| formula | symmetry | system | theory | remark | result | expt. |
|---|---|---|---|---|---|---|
| AlB$_{2}$ | P6/mmm, No. 191 | under biaxial strain of +1.5% in the (10-10) plane | GGA-PBEsol | without LO-TO splitting | highest zone-center phonon 979 cm-1 | unstrained AlB2 (hexagonal AlB2-type, P6/mmm): highest zone-centre phonon 980 cm⁻¹ (Raman scattering) |
| Mg3CdZn2O6 | Pm | - | r²SCAN | - | lattice constant a 5.698 Å; lattice constant b 3.273 Å; lattice constant c 8.053 Å; density 4.556 g/cm³; mean distance to the nearest neighbour 1.977 Å; β of the conventional cell 90.04 ° | - |
| Cs2AgAsCl6 | P4/mmm | - | PET-MAD-S 1.6 (machine-learned potential) | - | volume 28.7 Å³/atom | - |
| AgGaSSe | Cc, No. 9 | - | PET-OMat-S (machine-learned potential) | - | volume 23.8 Å³/atom | - |
| InGaP2 | R-3m | - | GGA-PBE | - | density of states within about 0.2 eV of the Fermi level 0.559 states/eV per atom | - |
| ordered AlP$_{0.25}$Sb$_{0.75}$ | P-4m2, No. 115 | - | GGA-PBEsol | - | calculated band gap 0.72 eV | - |
| ScGaP$_{2}$O$_{8}$ | P-4, No. 81 | (001) plane strained biaxially by +2%, remaining dimensions unchanged | HSEsol | - | calculated band gap 6.74 eV | - |
| SnGeSeTe | R3m | +1% biaxial strain in the (11-20) plane | GGA-PBE | - | volume 28.6 Å³/atom | - |
| ScB$_{5}$P$_{6}$ | P-62m, No. 189 | - | GFN1-xTB (tight binding) | - | density of states within about 0.4 eV of the Fermi level 0.584 states/eV per atom | - |
| Ge4Se3Te | Pm | - | rev-vdW-DF2 | - | hole mass (harmonic mean over directions) 0.342 m_e | - |
| RuCo$_{6}$Ni | Pm, No. 6 | - | GGA-PBEsol | - | formation energy 0.09 eV/atom | - |
| Sc$_{2}$In$_{2}$AlN$_{5}$ | Imm2, No. 44 | sheared by +2.25% between the [100] and [010] axes | GGA-PBE | - | electron effective mass 0.18 m_e | - |
| SrHg | Pm-3m, No. 221 | - | GGA-PBE | - | volume 32.3 Å³/atom | volume 30.93 Å³/atom (diffraction) |
| Mn$_{3}$IrAl$_{3}$Sn | P-6m2, No. 187 | (0001) plane strained biaxially by -2.4%, remaining dimensions unchanged | GGA-PBE | - | largest spin moment on one atom 1.803 μB; energy relative to the unstrained cell 20.72 meV/atom; mean in-plane stress, positive in tension -10.45 GPa | - |
| FeAs$_{4}$ | C2/c, No. 15 | - | PW91 | - | calculated smallest direct gap 0.326 eV | - |
| Mn$_{3}$SeO$_{6}$ | R3, No. 146 | constrained to the Mn$_{3}$TeO$_{6}$ lattice | LAK | - | largest spin moment on one atom 4.511 μB | - |